Simulation summary

* trigonal silver dicyanamide (space group P3_121), +4.5% shear strain between [0001] and [11-20]: DFT-r2SCAN average ε_∞ 3.619, direction-averaged n(0) 1.902
* ScNbV2P2 (space group I4mm): PET-OMAD-S (machine-learned potential) volume 14.2 A^3/atom
* lithium sodium sulfate (NaLiSO4) (space group I-4): MACE-MPA-0 (machine-learned potential) bulk modulus K 37 GPa
* TaPt (space group Cmcm): DFT (LDA) (remark: doubtful: it includes the strain energy of another functional's geometry) relative total energy (P4/mmm phase taken as zero) 111.5 meV atom⁻¹
* HfPt3B (space group Pm-3m): mBEEF formation enthalpy -0.48 eV atom⁻¹
* hexagonal lanthanum(III) oxide (space group P-3m1), +1.5% uniaxial strain along [1-100], other dimensions held: DFT-r2SCAN average nearest-neighbor distance 2.451 angstrom, d_min(O–first shell) 2.381 angstrom, longest O–X distance (X = first-shell neighbor) 2.768 angstrom
* GeSi3 (space group P3m1), +2.4% biaxial strain in the (0001) plane, other dimensions held: mBEEF (remark: doubtful: the cells may differ in a second way, such as a distortion that only some of them made, so their differences needn't come from the stated change) strain-induced change in total energy 16.04 meV atom⁻¹, average in-plane normal stress (+ tensile, − compressive) 4.643 GPa
* Al4NPAs2 (space group P-42m), -2% biaxial strain in the (001) plane: DFT-HSE06 (remark: without LO-TO splitting) ω_max(Γ) 532 cm⁻¹
* Ni4Zn3Al (space group I4/mmm), at 2.5 GPa: r²SCAN+rVV10 volume 11.3 A^3/atom
* Cs2ScLuS4 (space group P-3m1): PET-MAD-S 1.6+D3(BJ) (machine-learned potential) single-crystal elastic constant C44 26.30 GPa, Hill-averaged Poisson ratio 0.260, polycrystalline longitudinal elastic wave velocity v_l 4.269 km/s, isotropic aggregate V_S 2.431 km/s, Debye temperature Θ_D from the average sound velocity 270.6 K
* MgZr3N (space group Pm-3m): DFT-PBEsol volume 18.0 A^3/atom
* P2Te2S (space group R-3m): vdW-DF-C09 formation enthalpy -0.05 eV atom⁻¹
* CsZnScF6 (space group P312): SevenNet-l3i5 (machine-learned potential) min. optical phonon freq. at Γ (imag. as negative) 54.47 cm⁻¹
* TiNb3Si8 (space group Cm): DFT-PBEsol volume 14.5 A^3/atom
* Ag4Zn2InGa (space group Cmmm), +0.75% uniaxial strain along [001]: DFT-PBEsol min. optical phonon freq. at Γ (imag. as negative) 16.94 cm⁻¹
* Sc2SiGeSe6 (space group R3): HSE06+D3(BJ) min. optical phonon freq. at Γ (imag. as negative) 81.03 cm⁻¹
* Ca3Zn3BiSb2H3 (space group R3): WC calculated minimum direct band gap 1.218 eV
* RbKCa2Sb2 (space group P4mm): DFT-r2SCAN formation enthalpy -0.99 eV atom⁻¹
* Ag2RbPS4 (space group I-42m), on the lattice of Na2RbPS4: DFT-r2SCAN ε(0) 13.8
* PtNiGeSi (space group Pmc2_1): HISS volume 13.9 A^3/atom
* HfZr2 (space group P6/mmm), -1% biaxial strain in the (0001) plane: DFT-PBEsol calculated bandgap energy 0.00 eV [observed: unstrained HfZr2 (phase not stated): band gap = 0 eV (a metal, no gap)]
* ZnMoF6 (space group R-3): PBEsol+SOC net spin moment 0.25 μB/atom
* Rb2ZnSnTe4 (space group I-42m): DFT (LDA) (remark: without LO-TO splitting) ω_max(Γ) 199 cm⁻¹
* Hf3Nb5Ru4 (space group I4/mmm): DFT-PBEsol (remark: without LO-TO splitting) ω_max(Γ) 228 cm⁻¹
* hafnium triselenide (HfSe3) (space group P2_1/m): r²SCAN+D3(BJ) unit-cell edge length a 5.398 angstrom, b-axis lattice constant 3.725 angstrom, lattice parameter c 9.458 angstrom, mass density 7.319 g/cm3, average nearest-neighbor distance 2.531 angstrom, conventional unit-cell parameter β 97.58 degrees [observed: a = 5.379 Å (295 K, powder X-ray diffraction, on the paper's own axes)]
* Mg2Zn3CdSe6 (space group P1): DFT-PBEsol electron effective mass m* 0.13 m_0
* Sn2PtS4Se2 (space group P3m1): HSE06+D3(BJ) calculated minimum direct band gap 1.992 eV, hole conductivity effective mass (directional harmonic mean) 0.957 m_0, G_Hill 30.09 GPa, isotropic Young's modulus in the Voigt–Reuss–Hill (VRH) scheme 74.76 GPa, single-crystal elastic constant C11 161.3 GPa, single-crystal elastic constant C12 46.25 GPa
* Ni5AuSn6 (space group R-3), -2.25% biaxial strain in the (0001) plane: DFT-PBEsol (remark: without LO-TO splitting) ω_max(Γ) 246 cm⁻¹
* Fe3In (space group Pm-3m): optB86b-vdW (remark: without LO-TO splitting) ω_max(Γ) 266 cm⁻¹
* V3Zn6Al2Ga (space group C2/m), -2.25% biaxial strain in the (001) plane: DFT (LDA) N(E) within ~0.4 eV of E_F 0.401 states/eV per atom, strain-induced change in total energy 13.93 meV atom⁻¹, average in-plane normal stress (+ tensile, − compressive) -8.121 GPa
* Na2AcLuS4 (space group P2/m): DFT-PBEsol isotropic aggregate V_S 2.307 km/s, Debye temperature Θ_D from the average sound velocity 264.3 K
* MoIr4Al5 (space group P4/mmm): r²SCAN+rVV10 (remark: doubtful: it includes the strain energy of another functional's geometry) formation enthalpy -0.85 eV atom⁻¹